{"formula": "Ir7Pt9BeSi7", "sg": "R3m", "xc": "r2SCAN meta-GGA", "bulk modulus B [GPa]": 250}
{"formula": "PbSn2O6 (100)", "sg": "Pbcn", "xc": "r2SCAN meta-GGA", "surface energy [J/m^2]": 1.4}
{"formula": "ordered As2Te1.5S1.5", "sg": "P1", "xc": "r2SCAN+rVV10", "net spin moment [Bohr magnetons per atom]": 0.0}
{"formula": "Y2ThRu2", "sg": "C2/c", "xc": "r2SCAN meta-GGA", "net spin moment [Bohr magnetons per atom]": 0.0}
{"formula": "Y6Al2O", "sg": "Fm-3m", "xc": "r2SCAN meta-GGA", "atomic volume [Å3/atom]": 24}
{"formula": "Bi3Cu9Cd3SnS13", "sg": "R3", "xc": "HSE06 hybrid DFT", "formation energy per atom [eV atom⁻¹]": -0.4}
{"formula": "In4S3", "sg": "Pnnm", "case": "temperature: 300", "xc": "Boltzmann equation in PBEsol", "average phonon thermal conductivity at 300 K from Boltzmann transport with the PBEsol functional [W/(m K)]": 0.77, "smallest principal value of the PBEsol BTE lattice thermal conductivity tensor at 300 K [W/(m K)]": 0.57, "lattice thermal conductivity anisotropy κ_max/κ_min at 300 K (PBEsol, BTE)": 1.96, "average phonon linewidth-to-frequency ratio at 300 K from the Boltzmann transport equation with PBEsol [%]": 4.31, "fraction of lattice thermal conductivity due to wave-like tunneling at 300 K from the Boltzmann transport equation with PBEsol [%]": 19.15}
{"formula": "FeCu", "sg": "P4/mmm", "xc": "OFR2", "formation energy per atom [eV atom⁻¹]": 0.2, "measured": "FeCu (alloy, Fm-3m): formation enthalpy 25.99 kJ/mol, or 0.1347 eV/atom (DSC heat of decomposition into Fe and Cu)"}